Computed values

Task: estimate the GGA-PBEsol result for a (100)-oriented surface of tetragonal Ag-In compound AgIn8 in I4/mmm, #139 (19.6 Å thick film).
Answer: WF 3.94 eV

Q: What does r2SCAN+rVV10+SOC give for Ge_{Au}^{0} (site 2 of 3) in tetragonal lanthanum gold silver germanide (La2Au4AgGe3) in P-4m2, #115 (30-atom supercell, elemental reference states) (remark: doubtful: it includes the strain energy of another functional's geometry)?
A: The defect formation enthalpy ΔHf is 0.85 eV.

Q: What does r²SCAN give for the (100) surface of Al5P3As2 in C2 (13.2 Å film)?
A: The ⟨dNN⟩ is 2.372 Å, the film thickness t from the outermost nuclear positions is 12.56 Å and the closest atom–atom distance is 2.314 Å.

Task: estimate the r2SCAN+D3(BJ) result for the (010) surface of Cu2ZnSiS3Se in Cm (11.1 Å film).
Answer: calculated bandgap 1.82 eV

Q: What does GGA-PBEsol give for a (110)-oriented surface of tetragonal Co-Pt-Cu compound Co3Pt4Cu in P4/mmm, #123 (5.7 Å thick film)?
A: The specific surface energy is 2.52 J m⁻².

Task: estimate the LDA result for tetragonal cesium potassium sulfide (CsKS) in P4/nmm, #129.
Answer: calculated direct gap Eg,dir 2.028 eV

Q: What does r²SCAN give for a (100)-oriented surface of orthorhombic Ta-Pd compound TaPd3 in Pmmn, #59 (9.1 Å thick film)?
A: The DOS near EF (about ±0.2 eV) is 0.666 states/eV per atom.

Task: estimate the LDA result for Au_{Ru} in cubic Ru-Pd-Ga compound RuPdGa2 in Fm-3m, #225 (1 out of 8) (remark: doubtful: it includes the strain energy of another functional's geometry).
Answer: substitutional energy 0.88 eV

Q: What does r2SCAN+SOC give for V_{C}^{0} in trigonal lanthanum indium carbide (La9In3C2) in P-3m1, #164 (28-atom supercell, elemental reference states)?
A: The defect formation enthalpy ΔHf is 1.25 eV.

Q: What does HSE06 give for Cu4Ag4Al in Cm?
A: The formation enthalpy is 0.01 eV per atom.

Task: estimate the GAM result for a (001)-oriented surface of monoclinic Au-Zn compound Au5Zn2 in C2/c, #15 (11.0 Å thick film).
Answer: WF 4.47 eV

Q: What does r²SCAN give for La_{Sr} in cubic Sr-Y-Ir compound SrYIr4 in F-43m, #216 (1 out of 4)?
A: The lattice parameter a is 7.618 Å, the average distance from the dopant site to its 16 nearest neighbors is 3.193 Å and the volume change per atom is 0.184 %.

Task: estimate the optPBE-vdW result for Al_{Si} in tetragonal hafnium rhodium zinc silicide (HfRh4Zn2Si) in P4/mmm, #123 (1 out of 4) (remark: doubtful: it includes the strain energy of another functional's geometry).
Answer: substitutional energy -0.86 eV

Q: What does HSE06 give for tetragonal Fe-Pt-Pd compound FePt4Pd4 in I4/mmm, #139?
A: The total magnetic moment per atom is 0.79 μB/atom.

Task: estimate the r²SCAN result for NiSiP2 in P3m1.
Answer: lattice parameter a 3.471 Å and length of lattice vector c 6.395 Å

Task: estimate the MACE-MPA-0 (machine-learned potential) result for rhombohedral bismuth antimonide (BiSb3) in R-3m, #166.
Answer: formation enthalpy 0.00 eV per atom

Q: What does r2SCAN+rVV10 give for orthorhombic W-Co-Pt compound WCoPt in Imm2, #44 (remark: doubtful: it includes the strain energy of another functional's geometry)?
A: The formation enthalpy is -0.06 eV per atom.

Task: estimate the GGA-PBEsol result for SrO3 in Aea2.
Answer: compression modulus 63 GPa

Task: estimate the GGA-PBEsol result for the (10-10) surface of TiNi2 in P63/mmc (12.2 Å film).
Answer: WF 4.22 eV

Q: What does rigid-ion Morse (force field) give for orthorhombic Mg2CrFeAl2O8 in Imm2, #44 (remark: not the ground state)?
A: The compression modulus is 206 GPa.

Task: estimate the PET-OMat-S (machine-learned potential) result for monoclinic molybdenum cobalt nickel germanide (Mo4Co3NiGe4) in Pm, #6.
Answer: transverse elastic wave velocity in the polycrystal 3.095 km s⁻¹ and Debye temperature ΘD from the average sound velocity 432.9 K

Task: estimate the r²SCAN result for Re_{Mn} (next to 12 Ni) in tetragonal Mn-Fe-Co-Ni compound Mn2FeCo2Ni7 in P4mm, #99 (1 out of 8).
Answer: DOS near EF (about ±0.4 eV) 0.723 states/eV per atom, spin polarization near the Fermi level -36.70 %, net spin magnetisation per cell 69.27 μB and maximum local spin moment 3.691 μB

Task: estimate the r²SCAN result for Mg substituting for Sc (11-fold site) in Sc6WSb2 in P31m (1 in 18).
Answer: lattice parameter a 7.584 Å, length of lattice vector c 4.146 Å, average distance from the dopant site to its 11 nearest neighbors 3.254 Å and volume change per atom 0.207 %

Q: What does LDA give for a 2D form of monoclinic strontium tin iodide (Sr2SnI6) in C2/m, #12 (2L)?
A: The conduction band minimum below the vacuum level is 3.92 eV.

Q: What does GGA-PBEsol give for a neutral H interstitial in NaFeS2O8 in C2/m (36-atom cell) (remark: not the ground state)?
A: The net spin magnetisation per cell is 14 μB and the maximum local spin moment is 3.789 μB.

Q: What does r2SCAN+SOC give for Zn_{Cd} in tetragonal yttrium cadmium germanide (Y2CdGe2) in P4/mbm, #127 (1 out of 6)?
A: The DOS near EF (about ±0.4 eV) is 0.271 states/eV per atom.

Q: What does HSE06 give for a (010)-oriented surface of monoclinic PtSeTe in C2/m, #12 (8.0 Å thick film)?
A: The WF is 5.11 eV.

Task: estimate the HSE06 result for N_{O} in rhombohedral chromium tin oxide (CrSnO2) in R-3m, #166 (1 out of 14) (remark: doubtful).
Answer: net spin magnetisation per cell 20.92 μB

Task: estimate the LDA result for Al_{P}^{0} (next to 4 Al) in trigonal GaAl5P2As4 in P3m1, #156 (48-atom supercell, elemental reference states) (remark: doubtful: it includes the strain energy of another functional's geometry).
Answer: defect formation enthalpy ΔHf 3.67 eV

Task: estimate the r²SCAN result for a film, in (10-11) orientation, of zirconium oxide (Zr3O2) (t ≈ 12 Å, outermost Zr atoms replaced with Hf).
Answer: calculated bandgap 0.00 eV

Q: What does LDA give for Si_{B} in monoclinic HZn2BO4 in P2_1, #4 (25% Si doping)?
A: The calculated width of the largest electronic gap close to EF is 1.868 eV and the calculated energy gap between occupied and unoccupied states is 0.313 eV.
Experimentally, undoped HZn2BO4 (P21) has a band gap of 5.33 eV (powder, 295 K, diffuse reflectance).

Task: estimate the rVV10 result for Ge substituting for Se (site 4 of 4) in NbSe2 in P-6m2 (1 in 24).
Answer: DOS near EF (about ±0.4 eV) 0.773 states/eV per atom